Computed values

Calculations on tetragonal Ag<sub>2</sub>HgO<sub>4</sub> (I4<sub>1</sub>/a, tetragonal) with r²SCAN yield a cell volume per atom of 12.8 Å³ per atom.
With r²SCAN, we obtain for Li2CaMgCl6 (R3) a cell volume per atom of 21.6 Å³ per atom.
With vdW-DF3-opt2, we obtain for tetragonal In<sub>2</sub>GaAsSb<sub>2</sub> (P-4m2, tetragonal) (at 8 GPa) a cell volume per atom of 27.4 Å³ per atom.
Calculations on β-Ga<sub>2</sub>O<sub>3</sub> (C2/m, monoclinic) (-4.5% biaxial strain in the (001) plane) with r²SCAN yield a cell volume per atom of 10.0 Å³ per atom. When unstrained Ga2O3 (C2/m) is measured, the volume is 10.44 Å³/atom (273 K, diffraction).